First-principles data

ordered In<sub>0.5</sub>Ga<sub>1.5</sub>O<sub>3</sub> (space group Cm), -3% strain applied along the [100] axis by vdW-DF2 → mean atomic volume 12.6 Å³/atom
tantalum tungsten molybdenum phosphide (TaWMo2P4) (space group Amm2) by PET-OMat-S (machine-learned potential) → mean atomic volume 14.9 Å³/atom
Sn<sub>2</sub>CoFe (space group P2/m) by MACE-MPA-0 (machine-learned potential) → mean atomic volume 17.4 Å³/atom
Al<sub>4</sub>NiPtRu<sub>2</sub> (space group P4/mmm) by MACE-MPA-0 (machine-learned potential) → mean atomic volume 13.4 Å³/atom
InB<sub>3</sub>As<sub>4</sub> (space group P-43m) by r²SCAN+D4 → mean atomic volume 17.0 Å³/atom
Al<sub>3</sub>In<sub>4</sub>P<sub>3</sub>As<sub>4</sub> (space group R3m), -0.5% equibiaxial strain in (0001) by DFT (PBEsol) → mean atomic volume 24.5 Å³/atom
SiIn (space group I-4m2), under an applied pressure of 2 GPa by DFT (PBEsol) → mean atomic volume 20.1 Å³/atom
TaAlO<sub>4</sub> (space group P2/c), under an applied pressure of 3 GPa by DFT (PBEsol) → mean atomic volume 9.9 Å³/atom [measured: TaAlO4 (C2/m) at ambient pressure: volume = 11.73 Å³/atom (diffraction)]
Ru<sub>6</sub>Ge<sub>2</sub>Si (space group P-6), +0.5% equibiaxial strain in (0001) by PET-OMAD-S (machine-learned potential) → mean atomic volume 13.8 Å³/atom
KCsO (space group F-43m), +0.8% equibiaxial strain in (111) by PBE+D3(BJ) → mean atomic volume 25.7 Å³/atom
Zn<sub>3</sub>Cd<sub>4</sub>S<sub>7</sub> (space group Imm2) by PET-OMAD-S+D3(BJ) (machine-learned potential) → mean atomic volume 21.6 Å³/atom
Pb<sub>4</sub>C<sub>3</sub>Ge (space group P3m1) by rev-vdW-DF2 → mean atomic volume 22.0 Å³/atom
ordered Ge<sub>0.5</sub>Sn<sub>0.5</sub>O<sub>2</sub> (space group P-3m1), under an applied pressure of 2 GPa by rigid-ion Morse (force field) → mean atomic volume 24.0 Å³/atom
stannite Cu2ZnGeSe4 (space group I-42m) by DFT (PBEsol) → mean atomic volume 21.5 Å³/atom [measured: volume = 21.73 Å³/atom (diffraction)]
TaBiSr<sub>2</sub>O<sub>6</sub> (space group Pmm2) by rVV10 → mean atomic volume 17.1 Å³/atom
Mo<sub>2</sub>WTaSe<sub>8</sub> (space group Cm), +0.75% strain applied along the [010] axis by r²SCAN+rVV10 → mean atomic volume 21.2 Å³/atom
ordered Ba<sub>0.5</sub>Ca<sub>0.5</sub>WO<sub>4</sub> (space group I-4) by DFT (LDA) → mean atomic volume 14.1 Å³/atom
ZrHfO4 (space group P21/m) by DFT (PBEsol) → mean atomic volume 11.5 Å³/atom
ordered Mg<sub>0.5</sub>Zn<sub>0.5</sub>SnO<sub>3</sub> (space group R3), -2% equibiaxial strain in (0001) by DFT (PBE) → mean atomic volume 11.5 Å³/atom
Pd<sub>3</sub>Co<sub>2</sub>Fe<sub>2</sub> (space group I4mm) by DFT (PBE) → mean atomic volume 13.2 Å³/atom
TaHfCN (space group P3m1) by DFT (PBEsol) → mean atomic volume 11.5 Å³/atom
Al<sub>2</sub>Ga<sub>2</sub>GeO<sub>8</sub> (space group Cm), +1% strain applied along the [001] axis by DFT (PBEsol) → mean atomic volume 10.5 Å³/atom
LiNa<sub>2</sub>F<sub>3</sub> (space group P-3m1), -1% equibiaxial strain in (0001) by DFT (PBE) → mean atomic volume 11.2 Å³/atom
Ru<sub>2</sub>Ba<sub>3</sub>O<sub>7</sub> (space group I4/mmm), +2% strain applied along the [001] axis by DFT (PBEsol) → mean atomic volume 14.0 Å³/atom